DFT results

Compound & Space group & System & Functional & Remark & Result & experiment \\
\hline
Pb3CdS4 & C2/m & - & HSE06 & - & calculated electronic band gap 1.41 eV & - \\
LiLuS2 & R-3m & - & PBEsol & - & calculated electronic band gap 1.74 eV & - \\
NaRb2TlF6 & R-3 & -0.75% biaxial strain in the (0001) plane & PET-OMAD-S (machine-learned potential) & - & volume per atom 17.1 Å³ per atom & - \\
Ag$_2$GaAl$_2$ & P$\bar{3}$m1 & - & PBEsol & - & lowest zone-center optical phonon frequency (negative if imaginary) 65.34 1/cm & - \\
Au$_4$PdIn & C2/m & - & PBEsol & - & DOS within ~0.2 eV of E$_F$ 0.324 states/eV per atom; ħω_p (directional average) 6.995 eV; orientation-averaged ρλ product 10.09 10⁻¹⁶ Ω m² & - \\
Hf$_2$PbGeO$_8$ & Cmmm & - & PBEsol & - & volume per atom 12.0 Å³ per atom & - \\
LaPtAs & P$\bar{6}$m2 & - & vdW-DF2 & - & enthalpy of formation -1.27 eV per atom & - \\
Hf4CoAg & P4/mmm & - & SevenNet-l3i5 (machine-learned potential) & - & lowest zone-center optical phonon frequency (negative if imaginary) 31.50 1/cm & - \\
germanium diselenide & I4/mcm & on the lattice of PbSe2 & r2SCAN & - & calculated electronic band gap 0.00 eV & unstrained GeSe2 (P21/c): band gap 2.74 eV (at an unstated temperature) \\
CaNbNO$_2$ & P4mm & - & PBEsol & - & static k value 23.2 & - \\
Sn$_3$Si$_2$Ge$_2$C$_3$ & Cm & - & PBEsol & - & DOS within ~0.4 eV of E$_F$ 0.193 states/eV per atom; maximum zone-centre vibrational frequency of the computational cell 735.3 1/cm & - \\
RbIrTe2 & P-3m1 & - & r2SCAN & - & electron effective mass 0.31 m0 & - \\
fcc copper & - & -1% uniaxial strain along [001] & AM05 & - & DOS within ~0.2 eV of E$_F$ 0.295 states/eV per atom; avg. Fermi velocity v$_F$ 11.00 10⁵ m/s; ħω_p (directional average) 9.145 eV; free-carrier plasma energy in the ab plane 9.146 eV; free-carrier plasma energy in the c direction 9.143 eV; orientation-averaged ρλ product 6.502 10⁻¹⁶ Ω m² & unstrained Cu (Fm-3m): plasma energy 8.7 eV (Drude fit with constant interband permittivity), plasma energy 9.3 eV (bulk, Drude parameter) \\
Y$_2$Ir$_6$B & Fm$\bar{3}$m & - & optB86b-vdW & - & DOS within ~0.2 eV of E$_F$ 0.461 states/eV per atom & - \\
hcp potassium & P6$_3$/mmc & - & PET-OMAD-S (machine-learned potential) & without LO-TO splitting & highest-frequency Γ mode without LO–TO splitting 80 1/cm & - \\
tetragonal ZnAgLiBr₄ & No. 82 & - & SevenNet-l3i5 (machine-learned potential) & - & Debye temperature derived from elastic moduli 112.0 K & - \\
Pt$_3$CuAl$_2$ & P3m1 & +1.2% biaxial strain in the (0001) plane & r2SCAN & - & perpendicular strain ε$_⊥$ along the (0001) normal -0.975 % & - \\
HgSnN$_2$ & I$\bar{4}$2d & - & PET-OMat-S (machine-learned potential) & - & enthalpy of formation 0.51 eV per atom & - \\
Y$_4$SiGeS$_2$ & I$\bar{4}$m2 & - & r2SCAN+SOC & doubtful: the average over energy may be far from the value at the Fermi level itself, and can even change the other way & DOS within ~0.2 eV of E$_F$ 0.156 states/eV per atom & - \\
Cd$_3$ZnTe$_4$ & Amm2 & - & Stillinger-Weber (force field) & - & volume per atom 32.5 Å³ per atom & - \\
iron disilicide & P4/mmm & -2% uniaxial strain along [001] & PBEsol & - & volume per atom 12.2 Å³ per atom & unstrained FeSi2 (P4/mmm): volume 12.88 Å³/atom (diffraction) \\
Cs2TeCl4I2 & I4/m & - & r2SCAN & - & volume per atom 37.8 Å³ per atom & - \\
Mn$_4$Co$_3$Ni & P4/mmm & - & PBEsol & - & lowest zone-center optical phonon frequency (negative if imaginary) 111.9 1/cm & - \\
MoWN$_4$ & Pmm2 & - & MS1 & - & volume per atom 9.5 Å³ per atom & - \\